Computed values

compound & symmetry & system & observed & functional & remark & result \\
\hline
Sc$_6$In$_2$N & Fm$\bar{3}$m, cubic & - & - & PET-OMat-S (machine-learned potential) & - & bulk modulus B$_0$ 76 GPa \\
Lu$_2$O$_3$ & Cmcm, orthorhombic & (010) in-plane biaxial strain of -1% & - & r²SCAN & - & maximum first-shell bond length around lutetium 2.651 Å; ε$_⊥$ (normal to the (010) plane) 0.678 % \\
Zr4SiN5 & R-3m & - & - & GGA-PBEsol & - & mean atomic volume 11.0 Å3/atom \\
Na$_2$FeC$_5$N$_6$H$_4$O$_3$ & Pnnm, orthorhombic & (001) in-plane biaxial strain of -2% & unstrained Na2FeC5N6H4O3 (Pnnm): volume 13.72 Å³/atom (293 K, diffraction) & r²SCAN & - & mean atomic volume 13.1 Å3/atom \\
K$_2$ZrF$_4$Br$_2$ & I4/mmm, tetragonal & - & - & DFT-LDA & - & Debye temperature from elastic constants 152.5 K \\
InCuFe$_2$S$_4$ & I$\bar{4}$2m, tetragonal & in the unit cell of InCuFe$_2$Se$_4$ & - & HSE & - & magnetic moment per atom 0.00 Bohr magnetons per atom \\
Ni$_5$Al$_4$Ge & P4/mmm, tetragonal & - & - & r²SCAN & - & calculated energy band gap 0.00 eV \\
Ge$_2$N$_2$O & Cmc2$_1$, orthorhombic & uniaxial ε_[010] = +2%, ε$_⊥$ = 0 & - & DFT-LDA & - & calculated energy band gap 3.28 eV \\
Na2MnF6 & P-31m & spins ferromagnetic & - & WC & - & ΔH$_f$ -2.57 eV/atom \\
Hf$_2$ZrSe$_4$Te$_2$ & P$\bar{3}$m1, trigonal & (0001) in-plane biaxial strain of +0.5% & - & r2SCAN+D3(BJ) & - & cell parameter a 3.849 Å; c 19.14 Å; theoretical density 6.893 g cm⁻³; average distance from each atom to its closest neighbor 2.723 Å; distance from selenium to the closest atom in its first coordination shell 2.658 Å; maximum first-shell bond length around selenium 2.704 Å \\
CuCo$_2$Sn$_2$ & Pmma, orthorhombic & (100) in-plane biaxial strain of -0.8% & - & r²SCAN & - & magnetic moment per atom 0.20 Bohr magnetons per atom \\
MnFe2Pt9 & P4/mmm & - & - & r²SCAN & not the ground state & bulk modulus B$_0$ 240 GPa \\
Rb$_2$K$_2$CdBi$_2$ & R$\bar{3}$m, rhombohedral & (10$\bar{1}$0) in-plane biaxial strain of -1% & - & r²SCAN & - & calculated direct band gap 0.822 eV \\
Y3Sc3RhPbSi & P-6 & -3.6% biaxial strain in the (0001) plane & - & vdW-DF3-opt2 & doubtful: the average over energy may be far from the value at the Fermi level itself, and can even change the other way & density of states N(E) averaged over approximately E$_F$ ± 0.2 eV 1.034 states/eV per atom \\
MgBe$_7$S$_5$Se$_3$ & P3m1, trigonal & - & - & r2SCAN+rVV10 & - & ΔH$_f$ -1.15 eV/atom \\
Ta$_6$VFe & Fmmm, orthorhombic & - & - & r²SCAN & - & mean atomic volume 16.5 Å3/atom \\